SiSn (C2/c), -0.5% biaxial strain in the (001) plane / PW91 / theoretical min. direct gap: 0.628 eV
Ni4Sn3Sb9 (Cm) / DFT (PBE) / largest on-site spin moment: 0.000 Bohr magnetons
B20 MnSi (P213), +0.8% uniaxial strain along [111] / DFT-LDA / electronic density of states near the Fermi level (within about 0.2 eV): 0.936 states/eV per atom / spin polarization near E_F: -8.75 % / largest on-site spin moment: 0.650 Bohr magnetons / energy difference ΔE with respect to the unstrained lattice: 0.748 meV/atom / uniaxial stress (tension positive): 3.058 GPa; vs measured: unstrained MnSi (B20, P213): ordered moment = 0.4 μB (for Mn, approximate, low-temperature helical phase)
ZrNiSi2 (P4/mmm) / DFT-LDA / electronic density of states near the Fermi level (within about 0.2 eV): 0.471 states/eV per atom / avg. Fermi velocity v_F: 4.791 10⁵ m/s
zinc-blende CuCl (F-43m) / GW (G0W0@PBE) / theoretical band gap E_g: 1.2 eV; vs measured: band gap = 3.39 eV (γ)
Al2PAs (P3m1) / DFT-LDA / lowest zone-center optical phonon frequency (negative if imaginary): 50.55 cm-1 / average ε_∞: 8.865
Co2SiGe (Pmc21), -1.6% uniaxial strain along [100] / DFT (PBE) / electronic density of states near the Fermi level (within about 0.2 eV): 0.700 states/eV per atom / energy difference ΔE with respect to the unstrained lattice: 1.051 meV/atom / uniaxial stress (tension positive): -1.611 GPa
cubic SrNbO3, -0.5% biaxial strain in the (001) plane / r2SCAN meta-GGA / energy difference ΔE with respect to the unstrained lattice: 0.903 meV/atom / direction-averaged in-plane stress σ_ip (positive for tension): -1.998 GPa
Cd2AsBr (P3m1) / PBE+D3(BJ) / crystal density: 5.095 g/cm3 / average nearest-neighbor distance: 2.633 Å / unit-cell edge length a: 4.466 Å / cell parameter along the c axis: 21.49 Å / average distance from the Cd site to its first coordination shell: 2.636 Å
Zn2SnO4 (Pbam) / DFT (PBE) / average electron effective mass: 0.16 m_0; vs measured: Zn2SnO4 (Fd-3m): electron mass = 0.23 m_e
SiGe (Ama2) / PBE0 / theoretical band gap E_g: 1.7 eV; vs measured: Si0.5Ge0.5 (alloy, amorphous): optical gap = 1.45 eV (film, hydrogenated a-Si,Ge:H, about 50 at.% Ge, glow discharge, Tauc plot)
hexagonal close-packed Ti / DFT (PBEsol) / unit-cell edge length a: 2.902 Å / cell parameter along the c axis: 4.585 Å / crystal density: 4.754 g/cm3 / average nearest-neighbor distance: 2.840 Å; vs measured: a = 2.95, c = 4.69 Å (hcp, 293 K, derived from rounded cell volume and c/a), density = 4.5 g/cm³ (298 K)
FeCo3PtNi3 (P4mm), +2% uniaxial strain along [001], other dimensions held / BLYP / electronic density of states near the Fermi level (within about 0.2 eV): 1.059 states/eV per atom / spin polarization near E_F: -67.15 % / largest on-site spin moment: 2.758 Bohr magnetons
Mg2Hg2Se3Te (P3m1) / DFT-LDA (remark: doubtful: it includes the strain energy of another functional's geometry) / enthalpy of formation: -0.6 eV atom⁻¹
TiWO5 (Pmc21), -2% biaxial strain in the (001) plane / DFT (PBE) / longest W bond length in the first coordination shell: 1.944 Å / strain along the (001) plane normal: 0.739 %
cubic HfO2 (Fm-3m), at 3 GPa / GW (G0W0@PBE) / theoretical min. direct gap: 5.119 eV; vs measured: HfO2 (monoclinic, P21/c) at ambient pressure: smallest direct gap = 5.61 eV (powder, 300 K, diffuse reflectance)